{"formula": "Pb2AcInTe4", "sg": "#119", "xc": "r²SCAN+rVV10", "volume per atom [Å³/atom]": 35.8}
{"formula": "Pd3Au4Bi", "sg": "#139", "xc": "DFT (r2SCAN)", "volume per atom [Å³/atom]": 17.7}
{"formula": "C16H8Br2F4N2", "sg": "#2", "xc": "r²SCAN+rVV10", "volume per atom [Å³/atom]": 11.8, "experimental value": "volume 12.34 Å³/atom (100 K, diffraction)"}
{"formula": "Sr2Rh5Cu5", "sg": "#47", "xc": "DFT (r2SCAN)", "volume per atom [Å³/atom]": 16.4}
{"formula": "Ba7Sr2", "sg": "P-62m", "xc": "DFT (r2SCAN)", "volume per atom [Å³/atom]": 64.2}
{"formula": "Mn3PtO8", "sg": "#166", "xc": "r²SCAN+U+rVV10", "volume per atom [Å³/atom]": 10.8}
{"formula": "FrLiF2", "sg": "#15", "xc": "DFT (r2SCAN)", "volume per atom [Å³/atom]": 18.8}
{"formula": "MgRuSi", "sg": "#129", "xc": "DFT (r2SCAN)", "volume per atom [Å³/atom]": 16.7}